Simulation summary

DD-RSH-CAM with spin-orbit coupling gives CuZn2GaTe4 (I-42m) a calculated bandgap energy of 1.8 eV.

r²SCAN gives the (100) surface plane of InCu4Y (F-43m) an E_vac − E_F of 3.0 eV.

derived from AMSET without the carriers' screening of phonons (r²SCAN's bands fitted to HSE06's, with spin-orbit coupling), and from the phonons' Boltzmann equation (r²SCAN) gives LiCaN (Pnma) a maximum p-type thermoelectric figure of merit at 900 K (κ_L scaled from 300 K) of 0.090.

HSE06 predicts that Mg3Cs2Te4 (Ibam) has a calculated minimum vertical gap between the valence and conduction bands of 3.40 eV and a calculated band gap with SOC of 3.21 eV.

r²SCAN+rVV10 gives Mo2ScKO8 (P-3m1) a density ρ of 3.30 g cm⁻³, a ΔE vs. competing phases of -9 meV per atom and a cohesive energy per atom of 5.91 eV/atom. In experiments on Mo2ScKO8 (P-3m1), the density is 3.22 g/cm³ (directly measured density).

r²SCAN, with independent particles predicts that Sc4SnS2 (Cmcm) has an extinction coefficient κ of the film at a wavelength of 365 nm of 2.00 and a film refractive index at 365 nm of 2.12.

HSE06+D3 predicts that As2Te2S (R-3m) has a magnetic moment per atom of 0.0 μB per atom.

r²SCAN predicts that PdAsS (P213) has a volume of 18 Å^3/atom. Measurements on it find a volume of 17.56 Å³/atom (diffraction).